Benchmark for C6H7ClN4O2 (C2/c)

### Volume
| source | value | notes |
|---|---|---|
| r2SCAN+rVV10 | 9.68 Å³/atom | calculated |
| experiment | 10.18 Å³/atom | 120 K, diffraction |